Q: What does PW91 give for the (111) surface of L12 MnPt3 [Pm-3m] (4.5 Å film) (remark: doubtful: it includes the strain energy of another functional's geometry)?
A: The surface formation energy is 1.74 J/m².

Q: What does AM05 give for Fe₄Co(001) surface [No. 139] (7.1 Å film) (remark: doubtful: it includes the strain energy of another functional's geometry)?
A: The surface formation energy is 3.25 J/m².

Task: estimate the PBE+D3(BJ) result for a sheet of MnC2O6 [P21/c] (2 layers).
Answer: net magnetic moment μ 0.33 μB per atom

Task: estimate the MACE-MPA-0 (machine-learned potential) result for CoNi₄Al₅ [No. 65].
Answer: average volume per atom 11.9 Å³/atom

Q: What does PBE give for a neutral Zn-on-Ag antisite (next to 10 Ag and 2 Zn) in ZnAg3 [Cmmm] (32-atom cell, Zn-rich)?
A: The ΔEf is -0.10 eV.

Q: What does LDA give for a neutral aluminum-on-nickel antisite defect in TiNiAl₄ [No. 38] (36-atom cell)?
A: The density of electronic states g(E) within roughly 0.4 eV on either side of the Fermi level is 0.430 states/eV per atom.

Task: estimate the PBE+D3(BJ) result for 1T'-MoTe₂.
Answer: cell parameter a 6.333 Å, b lattice parameter 3.460 Å, c lattice constant 13.20 Å, theoretical density 8.085 g/cm^3, mean distance to the closest neighbouring atom 2.722 Å and lattice angle β of the conventional cell 94.21 degrees
As measured, it has a = 6.328, b = 3.477 Å (1T' monoclinic, 300 K, monoclinic setting, neutron powder diffraction, on the paper's own axes) and a density of 7.67 g/cm³ (β, monoclinic).

Task: estimate the HSE06@PBE result for KSn₂Br₅ [No. 140].
Answer: calculated width of the largest electronic gap close to EF 3.243 eV and calculated HOMO-LUMO gap 3.243 eV